| formula | symmetry | method | shear elastic modulus [GPa] | Young's modulus of elasticity [GPa] | experimental value |
|---|---|---|---|---|---|
| Cu$_2$BeSiS$_4$ | I$\bar{4}$ | r2SCAN+rVV10 | 48 | 123 | - |
| Sc$_{11}$Ir$_4$ | Fm$\bar{3}$m | r2SCAN | 36 | 97 | - |
| Ca$_2$Ga$_2$Se$_5$ | P$\bar{3}$m1 | r2SCAN+rVV10 | 19 | 50 | - |
| YB | R$\bar{3}$m | r2SCAN+rVV10 | 31 | 83 | - |
| SmIr$_3$P | I4mm | r2SCAN | 83 | 222 | - |
| boron antimonide | F$\bar{4}$3m | r2SCAN | 92 | 213 | - |
| PtPd₂PrB | P4mm, no. 99 | r2SCAN | 50 | 136 | - |
| Li$_2$Ca | Fd$\bar{3}$m | r2SCAN | 7 | 19 | - |
| HfTaC$_2$ | I4$_1$/amd | r2SCAN | 220 | 528 | HfTaC2 (alloy, Fm-3m): Young's modulus = 549 GPa (95.7% dense) |
| NaLi$_6$Sn$_2$ | Pnnm | r2SCAN+rVV10 | 23 | 54 | - |
| Al$_5$Se$_8$ | F$\bar{4}$3m | r2SCAN+rVV10 | 15 | 41 | - |
| Rb2W(O2)4 | P21/c | r2SCAN+rVV10 | 13 | 33 | - |
| Sc$_2$MgGe$_2$ | P4/mbm | r2SCAN | 67 | 160 | - |
| ordered Mg$_{0.2}$Hg$_{0.8}$Se | I$\bar{4}$m2 | r2SCAN+rVV10 | 13 | 36 | - |
| NaSn3Se6 | P21/m | r2SCAN | 13 | 32 | - |
| nickel tungsten oxide | P2/c | r2SCAN+U | 75 | 196 | - |